Computed values

crystal  symmetry  case  experimental value  method  remark  result
Ge3C  C2/m  +2% biaxial strain in the (010) plane  -  r2SCAN  -  length of lattice vector a 7.466 Å; lattice constant b 7.291 Å; unit-cell parameter c 6.261 Å; crystal density 5.493 g cm⁻³; average nearest-neighbor distance 1.958 Å; minimum distance from Ge to its nearest neighbors 2.049 Å
FeCoPtNi  Pmmm  at 6 GPa  FeCoPtNi (alloy, Fm-3m) at ambient pressure: saturation moment per atom 1.452 μB (50 K, isothermal magnetization)  r2SCAN  -  magnetization M 1.5 μB per atom
CaF2-type CoSi$_2$  -  -  volume 12.87 Å³/atom (diffraction)  PBEsol  -  volume 13 A^3/atom
α-Ta  -  +1.5% biaxial strain parallel to (001)  unstrained Ta (Im-3m): volume 18.06 Å³/atom (diffraction)  EAM (force field)  -  volume 18 A^3/atom
AuAgAl  R3m  +2.4% shear strain between [0001] and [11-20]  -  PBEsol  -  DOS near E$_F$ (about ±0.2 eV) 0.251 states/eV per atom; mean Fermi velocity ⟨v$_F$⟩ 10.49 10⁵ m/s; strain-induced change in total energy 1.070 meV/atom; shear stress τ 0.931 GPa
ordered Ge$_{0.75}$Si$_{0.25}$O$_2$  R$\bar{3}$, rhombohedral  +2.4% biaxial strain parallel to (0001)  -  PBEsol  doubtful  static relative permittivity 21
Cd4Te3Se  P-43m  -  -  r2SCAN  -  enthalpy of formation -0.6 eV per atom
tetragonal strontium copper tellurate  I4/m  under biaxial strain of +1.6% in the (001) plane  -  r2SCAN  -  magnetization M 0.1 μB per atom
Sc2InGaAl2N6  P1  -  -  PBE  doubtful  average electron effective mass 0.70 m_e
ScInAlN3  P3m1  -  -  PBE  -  enthalpy of formation -0.8 eV per atom
NbSnMo$_2$S$_8$  P$\bar{6}$m2, hexagonal  -  -  LDA  -  DOS near E$_F$ (about ±0.4 eV) 0.260 states/eV per atom
stannite Cu$_2$ZnSnS$_4$  -  uniaxially strained by -1.6% along [001]  unstrained Cu2ZnSnS4 (I-4): volume 20.02 Å³/atom (293 K, diffraction)  MACE-MPA-0+D3(BJ) (machine-learned potential)  -  volume 20 A^3/atom
LaGeNO2  I212121  -  -  SevenNet-l3i5 (machine-learned potential)  -  volume 12 A^3/atom
ordered Cd$_{0.5}$Zn$_{0.5}$Te  R3m, rhombohedral  -2% biaxial strain parallel to (0001)  -  LDA  -  lowest zone-center optical phonon frequency (negative if imaginary) 32.34 cm-1
ordered Hf$_{0.5}$Zr$_{0.5}$GeO$_4$  P2, monoclinic  applied [010]–[001] shear of +3.38%  -  r2SCAN  -  harmonic average of the effective mass of holes over crystal directions 1.701 m_e; strain-induced change in total energy 2.228 meV/atom; shear stress τ 1.930 GPa
ordered WS$_{0.75}$Se$_{1.25}$  P3m1, trigonal  P3m1 ordering, 30% unlike pairs  -  PET-OMAD-S+D3(BJ) (machine-learned potential)  -  volume 18 A^3/atom
WTiO4  P-6m2  -  -  PBE+D3(BJ)  -  crystal density 7.176 g cm⁻³; average nearest-neighbor distance 2.025 Å; length of lattice vector a 2.851 Å; unit-cell parameter c 9.718 Å; average nearest-neighbor distance at the 6-coordinate Ti site 1.997 Å
HfSi$_2$C$_3$  P6$_3$mc, hexagonal  -  -  PBE  without LO-TO splitting  top zone-centre optical mode 854 cm-1
Ru2P  Pnma  -0.5% biaxial strain in the (001) plane  unstrained Ru2P (Pnma): volume 13.09 Å³/atom (diffraction)  PBEsol  -  volume 13 A^3/atom
NaCl-type SnAs  -  under 3 GPa pressure  -  r2SCAN  -  DOS near E$_F$ (about ±0.2 eV) 0.291 states/eV per atom; mean Fermi velocity ⟨v$_F$⟩ 15.69 10⁵ m/s
Ge2HfN4  Pm  +4.5% biaxial strain in the (010) plane, other dimensions held  -  PBE  doubtful  harmonic average of the effective mass of holes over crystal directions 1.052 m_e
ordered NaTa$_{0.5}$Nb$_{0.5}$O$_3$  P4/mmm, tetragonal  -  -  PBE  -  calculated band gap E$_g$ 1.7 eV
Ti$_2$CS MAX phase  -  -  volume 12.49 Å³/atom (diffraction)  PBEsol  -  volume 12 A^3/atom
perovskite TlMnF$_3$  -  uniaxial strain ∥ [001]: +2.25%, transverse dimensions constant  -  PBE  -  magnetization M 0.0 μB per atom